DFT results

Q: What does LAK give for the (110) surface of zincblende lithium chloride (film thickness 11.5 Å) (remark: doubtful: it includes the strain energy of another functional's geometry)?
A: The surface energy is 0.3 J/m2.

Q: What does HSE give for the (10-11) surface of potassium metathioborate [R-3c] (film thickness 10.7 Å)?
A: The electron affinity is 2.3 eV.

Task: estimate the HSE result for a (10-10) film of Zr2NiZn3 (about 9 Å thick (on the ordered crystal's own axes)) (remark: doubtful).
Answer: work function 3.6 eV

Task: estimate the PET-OMat-S (machine-learned potential) result for tellurium at the selenium position in RbCo2Se2 [I4/mmm] (site fraction 1/10).
Answer: substitution energy 0.5 eV

Q: What does r²SCAN give for SrPd3CuAg [P63/mmc]?
A: The density is 8.569 g/cm³, the mean distance to the nearest neighbour is 2.751 Å, the lattice constant a is 5.493 Å, the lattice constant c is 8.578 Å, the mean distance from Cu to its 6 nearest neighbours is 2.667 Å and the mean distance from Ag to its 6 nearest neighbours is 2.667 Å.

Q: What does HSE give for Sc4As3Te [Cmmm]?
A: The density of states within about 0.4 eV of the Fermi level is 0.236 states/eV per atom.

Task: estimate the r2SCAN+D3(BJ)+SOC result for neutral platinum on the tin site in TiPt6Sn [P4/mmm] (cell size N_atoms = 32).
Answer: density of states within about 0.4 eV of the Fermi level 0.554 states/eV per atom

Task: estimate the r²SCAN result for tellurium at the arsenic position in K3BAs2 [C2/c] (site fraction 1/8).
Answer: substitution energy 0.6 eV

Q: What does r²SCAN give for In5GaP6 [C222]?
A: The lattice constant a is 5.830 Å, the lattice constant b is 17.48 Å and the lattice constant c is 5.831 Å.

Task: estimate the HSE result for a neutral nickel monovacancy in MgNi2O4 [Cmcm] (cell size N_atoms = 42).
Answer: net spin moment of the cell 8 μB and largest spin moment on one atom 1.269 μB

Task: estimate the MACE-MPA-0+D3(BJ) (machine-learned potential) result for Sr substituting for In (site 1 of 2) in gamma-InSe [R3m] (1 in 14).
Answer: substitution energy -1.7 eV

Q: What does r²SCAN give for Ta4Mo5 [I4/mmm]?
A: The lattice constant a is 9.651 Å, the lattice constant c is 3.203 Å, the density is 13.40 g/cm³, the mean distance to the nearest neighbour is 2.746 Å and the shortest distance between two atoms is 2.743 Å.

Task: estimate the TM result for the (10-10) surface of NbIr3 [P63/mmc] (film thickness 9.6 Å).
Answer: work function 4.6 eV

Q: What does r²SCAN give for BaSr2La4O9 [R3] (remark: doubtful)?
A: The hole mass (harmonic mean over directions) is 1.915 m_e.

Task: estimate the PET-OMat-S (machine-learned potential) result for MgYCuP2 [P3m1] (remark: without LO-TO splitting).
Answer: highest zone-center phonon frequency 353 cm-1

Q: What does r²SCAN give for the (010) surface of Sr4Ag [Fdd2] (film thickness 11.3 Å)?
A: The work function is 2.5 eV.

Task: estimate the AM05 result for the (10-11) surface of CaMg2P2O8 [P-3] (11.5 Å film) (remark: doubtful: it includes the strain energy of another functional's geometry).
Answer: surface energy 0.6 J/m2

Task: estimate the r²SCAN result for the (11-20) surface of LaPt4CuGa2 [R-3m] (film thickness 6.4 Å).
Answer: surface energy 1.4 J/m2

Q: What does BEEF-vdW give for Ba2Cu6P3 [P-62m] (remark: doubtful: it includes the strain energy of another functional's geometry)?
A: The formation energy is -0.5 eV/atom.

Q: What does r²SCAN give for TaRhCu4 [F-43m]?
A: The density is 11.85 g/cm³, the mean distance to the nearest neighbour is 2.503 Å, the lattice constant a is 6.707 Å and the mean distance from Cu to its 6 nearest neighbours is 2.371 Å.

Q: What does DD-RSH-CAM give for Se substituting for Te in Rb2ZnTe2 [Ibam] (1 in 12)?
A: The computed widest gap near the Fermi level is 3.580 eV and the computed gap between filled and empty levels is 3.580 eV.

Q: What does r²SCAN give for Ga substituting for Cd in CdZn3O4 [I-42m] (1 in 4)?
A: The computed widest gap near the Fermi level is 0.721 eV and the computed gap between filled and empty levels is 0.000 eV.
Experiment gives CdZn3O4 (alloy, P63mc) a band gap of 2.46 eV (film, near-band-edge luminescence).

Q: What does GGA-PBEsol give for the (101) surface of LaNi4Si2 [I4/mcm] (film thickness 12.8 Å)?
A: The computed band gap is 0.0 eV.

Q: What does HSE give for a neutral boron monovacancy (site 1 of 5) in InB5N4As2 [Cm] (cell size N_atoms = 36)?
A: The computed gap between filled and empty levels is 0.000 eV.

Task: estimate the DD-PBE0 result for fluorine at the oxygen position (site 1 of 24) in K4H4Se2Mo5O23 [C2] (site fraction 1/46).
Answer: computed gap between filled and empty levels 3.756 eV, net spin moment of the cell 1 μB and largest spin moment on one atom 0.510 μB

Q: What does DD-r2SCANH give for K2TiWN4 [I-4]?
A: The computed widest gap near the Fermi level is 3.354 eV and the computed gap between filled and empty levels is 3.354 eV.

Q: What does HSE give for gold at the mercury position in AgHg2AlTe4 [I-42m] (site fraction 1/8)?
A: The computed widest gap near the Fermi level is 0.628 eV and the largest spin moment on one atom is 0.101 μB.

Q: What does HSE give for ruthenium at the iridium position in IrAlF6 [R-3] (site fraction 1/4)?
A: The substitution energy is -1.4 eV.

Task: estimate the GGA-PBEsol result for the (11-20) surface of GaSiO3 [P-31m] (film thickness 9.4 Å).
Answer: ionization energy 7.4 eV

Q: What does HSE give for Zr2SnPtS8 [P-3m1]?
A: The computed widest gap near the Fermi level is 1.271 eV and the computed gap between filled and empty levels is 1.271 eV.

Q: What does HSE give for the (11-20) surface of CsGeBiBr6 [P312] (film thickness 14.5 Å) (remark: doubtful: it includes the strain energy of another functional's geometry)?
A: The surface energy is 0.1 J/m2.

Q: What does r²SCAN give for neutral scandium on the rhodium site (4-fold site) in Sc2Rh5CuB2 [P4/mbm] (cell size N_atoms = 40)?
A: The density of states within about 0.4 eV of the Fermi level is 0.440 states/eV per atom.